Calculated properties

formula & symmetry & system & theory & remark & result & measured \\
\hline
RbMnH2Cl8 & P-1 & - & HSE06 & - & calculated smallest valence-to-conduction band separation at the same k-point 1.30 eV & - \\
wittichenite BiCu$_{3}$S$_{3}$ & - & at the r2SCAN geometry & G0W0 from PBE & - & calculated smallest valence-to-conduction band separation at the same k-point 1.72 eV & BiCu3S3 (P212121): smallest direct gap 1.18 eV (film, 80 K, optical absorption onset) \\
Ba5NbN4F2 & Amm2 & - & HSE06 & - & calculated smallest valence-to-conduction band separation at the same k-point 1.17 eV & - \\
CsNpCl$_{6}$ & P$\bar{1}$ & - & r2SCAN+rVV10 & - & calculated smallest valence-to-conduction band separation at the same k-point 0.99 eV & - \\
cesium silver indium chloride double perovskite & - & geometry optimized at the r²SCAN+rVV10 level & evGW0 & - & calculated smallest valence-to-conduction band separation at the same k-point 3.68 eV & - \\
Li$_{8}$CeO$_{6}$ & R$\bar{3}$ & - & GW (G0W0 from r2SCAN) & - & calculated smallest valence-to-conduction band separation at the same k-point 5.34 eV; calculated E$_{g}$ (with SOC) 5.27 eV; calculated min. direct gap (incl. SOC) 5.27 eV & - \\
AlCrV$_{2}$O$_{6}$ & R3 & - & GW (G0W0 from r2SCAN) & - & calculated smallest valence-to-conduction band separation at the same k-point 0.89 eV; calculated E$_{g}$ (with SOC) 0.82 eV; QP weight at the VBM 0.58; spectral weight of the quasiparticle peak at the CBM 0.58 & - \\
X1-lanthanum oxyorthosilicate & - & - & GW (G0W0 from r2SCAN) & - & calculated smallest valence-to-conduction band separation at the same k-point 6.91 eV; calculated E$_{g}$ (with SOC) 6.85 eV; calculated min. direct gap (incl. SOC) 6.89 eV & optical gap 4.94 eV (undoped, indirect-allowed Tauc plot, diffuse reflectance) \\
SmCuS$_{2}$ & P2$_{1}$/c & - & GW (G0W0 from r2SCAN) & 4f levels left out & calculated smallest valence-to-conduction band separation at the same k-point 2.20 eV & - \\
Cu$_{2}$MoO$_{4}$ & Fd$\bar{3}$m & - & GW (G0W0 from r2SCAN) & - & calculated smallest valence-to-conduction band separation at the same k-point 1.39 eV; QP weight at the VBM 0.57; spectral weight of the quasiparticle peak at the CBM 0.68; calculated E$_{g}$ (with SOC) 1.36 eV; calculated min. direct gap (incl. SOC) 1.36 eV & - \\
Sr$_{4}$V$_{2}$O$_{4}$(Se$_{2}$O$_{5}$)(SeO$_{3}$)$_{4}$ & Fdd2 & at the r2SCAN geometry & G0W0 from r2SCAN & - & calculated smallest valence-to-conduction band separation at the same k-point 5.09 eV & band gap 2.66 eV (powder, UV-vis diffuse reflectance) \\
rhombohedral Bi2Se3 & R-3m & - & HSEsol & - & calculated smallest valence-to-conduction band separation at the same k-point 0.77 eV & band gap 0.27 eV (tetradymite, 298 K) \\
TiAuIn & F$\bar{4}$3m & - & GW (G0W0 from r2SCAN) & - & calculated smallest valence-to-conduction band separation at the same k-point 0.95 eV; calculated min. direct gap (incl. SOC) 0.85 eV & - \\
Ca$_{5}$TaN$_{4}$F$_{2}$ & Amm2 & - & HSE06 & - & calculated smallest valence-to-conduction band separation at the same k-point 1.23 eV; calculated E$_{g}$ (with SOC) 1.04 eV & - \\
C$_{14}$H$_{16}$CoO$_{9}$ & P$\bar{1}$ & - & r2SCAN+rVV10 & - & calculated smallest valence-to-conduction band separation at the same k-point 1.51 eV & - \\
chalcopyrite silver indium telluride & - & geometry optimized at the r²SCAN+rVV10 level & G0W0 from r2SCAN, plus r2SCAN's shift by spin-orbit coupling & - & calculated smallest valence-to-conduction band separation at the same k-point 0.93 eV & smallest direct gap 1.12 eV (300 K, absorption) \\
sulvanite-type copper tantalum sulfide & - & - & GW (G0W0 from r2SCAN) & - & calculated smallest valence-to-conduction band separation at the same k-point 3.56 eV; calculated E$_{g}$ (with SOC) 3.07 eV; calculated min. direct gap (incl. SOC) 3.53 eV & band gap 2.75 eV (powder, optical measurement) \\
low-temperature argyrodite Ag$_{8}$SnSe$_{6}$ & - & at the r2SCAN geometry & G0W0 from r2SCAN, plus r2SCAN's shift by spin-orbit coupling & it relaxed far from the starting structure & calculated smallest valence-to-conduction band separation at the same k-point 0.88 eV & optical gap 0.83 eV (β', 295 K, absorption edge) \\
SrLa$_{2}$Ta$_{2}$N$_{6}$ & I4/mmm & - & GW (G0W0 from r2SCAN) & - & calculated smallest valence-to-conduction band separation at the same k-point 0.67 eV; calculated E$_{g}$ (with SOC) 0.66 eV; calculated min. direct gap (incl. SOC) 0.66 eV & - \\
Nowotny–Juza lithium zinc nitride & - & at the r2SCAN geometry & G0W0 from PBE & - & calculated smallest valence-to-conduction band separation at the same k-point 1.91 eV & band gap 1.98 eV (photoacoustic spectroscopy) \\
BaAg$_{2}$SiSe$_{4}$ & I$\bar{4}$2m & - & GW (G0W0 from r2SCAN) & - & calculated smallest valence-to-conduction band separation at the same k-point 2.29 eV; calculated E$_{g}$ (with SOC) 1.51 eV; calculated min. direct gap (incl. SOC) 2.29 eV & band gap 1.83 eV (tetragonal) \\
bytízite (Cu$_{3}$SbSe$_{3}$) & - & at the r2SCAN geometry & G0W0 from PBE & - & calculated smallest valence-to-conduction band separation at the same k-point 1.43 eV & - \\
Cu$_{3}$POSe$_{3}$ & Cm & - & GW (G0W0 from r2SCAN) & - & calculated smallest valence-to-conduction band separation at the same k-point 1.54 eV; calculated E$_{g}$ (with SOC) 1.21 eV; calculated min. direct gap (incl. SOC) 1.54 eV & - \\
GeAs$_{4}$Te$_{7}$ & P$\bar{3}$m1 & - & GW (G0W0 from r2SCAN) & - & calculated smallest valence-to-conduction band separation at the same k-point 0.56 eV; calculated E$_{g}$ (with SOC) 0.32 eV; calculated min. direct gap (incl. SOC) 0.41 eV & - \\